Formula & Space group & System & observed & Theory & Remark & Result \\
\hline
Al8C3Sn3 & C2/m & - & - & PET-OMat-S (machine-learned potential) & - & bulk modulus 70 GPa \\
Zr3Si3N8 & P-6 & on the lattice of Ge3Si3N8 & - & DFT (r2SCAN) & - & computed band gap 1.52 eV \\
Sn2BiTaO6 & R-3 & - & - & MACE-MPA-0 (machine-learned potential) & - & bulk modulus 73 GPa \\
hafnium tritelluride & - & 2D slab & - & WC & without LO-TO splitting & top optical phonon 194 cm-1 \\
TaHfSi2 & R-3m & - & - & TPSS & - & computed band gap 0.00 eV \\
TiCr3Al2C2 & P3m1 & +1.2% uniaxial strain along [11-20] & - & DFT (PBEsol) & - & lattice constant a 2.869 Å; lattice constant c 12.78 Å; density 5.100 g/cm³; mean distance to the nearest neighbour 2.133 Å; shortest distance from Al to its first shell of neighbours 2.636 Å; longest distance from Al to its first shell of neighbours 2.899 Å \\
CdSnO2 & P4mm & - & - & r2SCAN+rVV10 & - & hole mass (harmonic mean over directions) 0.666 m_e \\
Mn2PtPd & Pmmm & - & - & optB86b-vdW & - & computed band gap 0.00 eV \\
InB3P2Sb2 & R3m & - & - & DFT (r2SCAN) & - & volume 18.2 Å³/atom \\
In3P2As & P3m1 & - & - & r2SCAN0 & - & computed band gap 1.89 eV \\
titanium orthosilicate & F-43m & started as F-43m & - & PBE+U & - & Poisson's ratio (Hill average) 0.395; longitudinal speed of sound in a polycrystal 8.754 km/s; transverse speed of sound in a polycrystal 3.653 km/s; elastic Debye temperature 443.5 K \\
Hf3S4Se2 & P-3m1 & - & - & PBE+D3(BJ) & doubtful: the gap is so narrow that the bands may be crossed or inverted & computed band gap 0.11 eV \\
B5AlP4As2 & Cm & - & - & GFN1-xTB (tight binding) & - & shear modulus (Hill average) 92.99 GPa; Young's modulus (Hill average) 226.5 GPa; Poisson's ratio (Hill average) 0.218; Vickers hardness (empirical estimate) 14.04 GPa; longitudinal speed of sound in a polycrystal 8.494 km/s; transverse speed of sound in a polycrystal 5.101 km/s \\
AlGaO3 & R-3 & at 4.5 GPa & - & DFT (PBEsol) & - & lattice constant a 4.858 Å; lattice constant c 13.16 Å; density 5.358 g/cm³; mean distance to the nearest neighbour 1.871 Å; shortest distance from O to its first shell of neighbours 1.863 Å; longest distance from O to its first shell of neighbours 2.088 Å \\
AgCo & R-3m & - & - & DFT (PBE) & - & lattice constant a 2.713 Å; lattice constant c 13.73 Å; density 9.492 g/cm³; mean distance to the nearest neighbour 2.713 Å \\
tantalum monophosphide & P-6m2 & on the lattice of MoP & - & DFT (PBEsol) & - & lowest optical phonon at the zone centre (negative if imaginary) 420.3 cm⁻¹ \\
NbHf2 & P-3m1 & - & - & DFT (PBE) & - & density of states within about 0.2 eV of the Fermi level 0.966 states/eV per atom \\
SrZn2Ag & P4/mmm & - & - & PET-OMat-S (machine-learned potential) & - & elastic constant C44 20.75 GPa; Poisson's ratio (Hill average) 0.272 \\
SnHfBaSrO6 & P4/mmm & - & - & DFT (r2SCAN) & - & volume 14.0 Å³/atom \\
SnTiCa2O6 & P4/mmm & - & - & HSEsol & - & computed band gap 3.33 eV \\
HgLi3 & Fm-3m & +0.8% biaxial strain in the (110) plane & unstrained HgLi3 (Fm-3m): volume 17.65 Å³/atom (diffraction) & MACE-MPA-0 (machine-learned potential) & - & volume 17.9 Å³/atom \\
TiVN2 & Pmm2 & +1% biaxial strain in the (010) plane & - & PET-MAD-S 1.6 (machine-learned potential) & - & volume 9.3 Å³/atom \\
ZnSnMg2O4 & I4mm & - & - & DFT (r2SCAN) & - & mean electron mass 0.35 m_e \\
CdZnSSe & Pm & -1% uniaxial strain along [010] & - & DFT (PBEsol) & - & mean electron mass 0.10 m_e \\
Ag3Ni & Pm-3m & on the lattice of PtAg3 & - & AM05 & doubtful & density of states within about 0.2 eV of the Fermi level 0.531 states/eV per atom; mean Fermi velocity 4.710 10⁵ m/s \\
ordered Ga1.5Al0.5O3 & R3 & - & - & DFT (r2SCAN) & - & lattice constant a 4.929 Å; lattice constant c 13.32 Å; density 5.902 g/cm³; mean distance to the nearest neighbour 1.901 Å; shortest distance from Ga to its first shell of neighbours 1.917 Å; longest distance from Ga to its first shell of neighbours 2.089 Å \\
rock-salt lithium chloride & - & at 4.5 GPa & LiCl (NaCl structure, Fm-3m) at ambient pressure: band gap 9.5 eV (approximate value) & GLLB-SC & - & computed band gap 10.86 eV \\
AgBO2 & I-42d & - & - & MACE-MPA-0 (machine-learned potential) & - & energy of formation -1.50 eV/atom \\
lithium bromide & P63/mmc & - & LiBr (Fm-3m): volume 20.81 Å³/atom (diffraction) & PET-OMAD-S (machine-learned potential) & - & volume 19.7 Å³/atom \\
PbAu2 & Fd-3m & - & - & DFT (PBEsol) & - & lowest optical phonon at the zone centre (negative if imaginary) -26.40 cm⁻¹ \\
VWS2Se2 & P-6m2 & - & - & DFT (r2SCAN) & - & density of states within about 0.2 eV of the Fermi level 0.278 states/eV per atom; spin polarisation near the Fermi level -46.48 %; largest spin moment on one atom 0.964 μB \\
Pb2Zn2SeSTe2 & P3m1 & - & - & DFT (PBE) & without LO-TO splitting & top optical phonon 278 cm-1 \\